Computed values

- Al3Ga3Sb2As4 (P3m1): PET-OMAD-S (machine-learned potential) E_form -0.26 eV/atom
- GeSiN2O (Cm), Va_Ge (q = 0), 30-atom cell: HSE06@PBE theoretical largest gap near E_F 2.479 eV, theoretical ε(lowest unoccupied) − ε(highest occupied) 0.754 eV, total spin moment m_s of the cell 4 μB, maximum local spin moment 0.385 μB
- hafnium silicate (100) surface (Pmn21), 4.5 Å film: DFT (PBEsol) nearest-neighbor distance averaged over all atoms 1.735 Å, slab thickness between the outermost nuclei 4.503 Å, shortest interatomic contact 1.555 Å
- Sn3SiO8 (P2): DFT (PBEsol) volume per atom 10.8 Å3/atom
- L10 NiFe: EAM (force field) volume per atom 10.3 Å3/atom; vs experiment: volume = 11.49 Å³/atom (diffraction)
- rock-salt germanium telluride, Va_Ge (q = 0), 32-atom cell, Ge-rich: DFT (PBEsol) formation enthalpy 0.59 eV
- Sn2PbSeTe2 (P3m1): HSE06@PBE theoretical energy band gap 0.19 eV
- YNbO4 (P21), (100) surface, 5.1 Å film: DFT (PBEsol) nearest-neighbor distance averaged over all atoms 1.963 Å, slab thickness between the outermost nuclei 4.285 Å, shortest interatomic contact 1.811 Å
- SnGeO2 (P4/nmm), Ge_Sn (q = 0), under -0.75% of biaxial strain in the (001) plane, 32-atom cell, from the pure elements: rev-vdW-DF2 formation enthalpy 0.38 eV
- TaSnSe4 (P2/m), atomically thin sheet, 1 layer: DFT (PBE) electronic DOS in a window of about ±0.2 eV centered on the Fermi energy 0.419 states/eV per atom
- AlBSb2 (R3m), (11-20) surface, 8.0 Å film: DFT (r2SCAN) surface energy γ 0.53 J/m2
- rock-salt barium sulfide (Fm-3m): optB88-vdW hole effective mass (harmonic mean over directions) 0.559 m0
- tetragonal tin monophosphide (110) surface, 13.5 Å film: DFT (LDA) electron work function 4.54 eV
- Co2Cu3 (Immm): PET-OMat-S (machine-learned potential) (remark: without LO-TO splitting) highest phonon wavenumber at q = 0 (without LO–TO splitting) 263 cm^-1
- beta-Ge3N4 (P63/m), (0001) surface, 7.8 Å film: rev-vdW-DF2 electron affinity χ 5.55 eV
- scheelite-type yttrium orthovanadate (I41/a): DFT (PBE) relative permittivity ε_r (electronic contribution, averaged over directions) 4.967, static refractive index n(0) averaged over directions 2.229, birefringence Δn (n_e − n_o) -0.108; vs experiment: YVO4 (I41/amd): size of the birefringence = 0.2268 (single crystal, at 589 nm, positive uniaxial); YVO4 (zircon type, I41/amd): refractive index = 1.98 (at 589 nm, synthetic)
- Si6Ge5C (C2): DFT (PBEsol) density ρ 3.976 g/cm3, nearest-neighbor distance averaged over all atoms 2.204 Å, length of lattice vector a 5.339 Å, cell length b 15.91 Å, unit cell dimension c 5.345 Å, conventional-cell β 90.17 deg
- MgZnO2 (R-3m): PW91 theoretical energy band gap 2.45 eV; vs experiment: MgZnO2 (alloy, P63mc): band gap = 4.5 eV (film)
- α-tungsten disilicide, under -1.2% of biaxial strain in the (001) plane: DFT (PBEsol) electronic DOS in a window of about ±0.4 eV centered on the Fermi energy 0.134 states/eV per atom
- In3W (Fm-3m): DFT (PBEsol) (remark: doubtful: it includes the strain energy of another functional's geometry) E_form 0.90 eV/atom
- Hf2TiN3 (010) surface (Immm), 6.7 Å film: DFT (PBE) electron work function 2.40 eV
- PtPBr (P3m1), sheet, 3 layers: DFT (LDA) (remark: doubtful: it includes the strain energy of another functional's geometry) energy of cleavage 0.17 J/m2
- Si2GeSn (11-20) surface (R3m), 6.2 Å film, hydrogen-capped: DFT (PBE) E_surf with the bulk solid and H2 molecules as reference states 0.145 J/m2
- MgCd4ZnSe6 (Cm), Va_Se (q = 0) (site 5 of 6), 36-atom cell, from the pure elements: DFT (PBEsol) formation enthalpy 2.41 eV
- Ca2TiSnO6 (R3): DFT (r2SCAN) energy relative to the composition-weighted average of CaTiO3 and CaSnO3 in their R-3 forms 25.15 meV/atom
- Hf3NbN4 (Pm-3m), Se_N (next to 4 Hf and 2 Nb), 12.5% Se: DFT (r2SCAN) length of lattice vector a 4.620 Å, avg. dopant–NN distance (6 neighbors) 2.508 Å, relative variation of the volume per atom 9.060 %
- Al2PAs (Pmn21), (100) surface, 7.9 Å film: WC ionization potential 5.52 eV
- Ge3Si3N8 (P-6), neutral N vacancy (next to 3 Ge), 28-atom cell: optB88-vdW total spin moment m_s of the cell 0.999 μB, maximum local spin moment 0.127 μB
- diamond cubic Si (Fd-3m), Sb substituting for Si, 1 in 54: DFT (r2SCAN) length of lattice vector a 5.456 Å, avg. dopant–NN distance (4 neighbors) 2.557 Å, relative variation of the volume per atom 0.887 %
- GaAl2Sb3 (P3m1), Hg_Al (site 1 of 4), 6.25% Hg: DFT (PBEsol) (remark: doubtful: the moment doesn't fit the electron count, so bands are partly filled on this k-mesh) total spin moment m_s of the cell 0.545 μB, maximum local spin moment 0.045 μB
- CoNiRuSi6 (Imm2): DFT (PBE) electronic DOS in a window of about ±0.4 eV centered on the Fermi energy 0.361 states/eV per atom
- cesium tin(IV) iodide (111) surface (Fm-3m), 7.0 Å film: DFT (PBE) ionization potential 5.77 eV; vs experiment: Cs2SnI6 (Fm-3m): ionisation energy = 5.94 eV (powder, 300 K, UPS)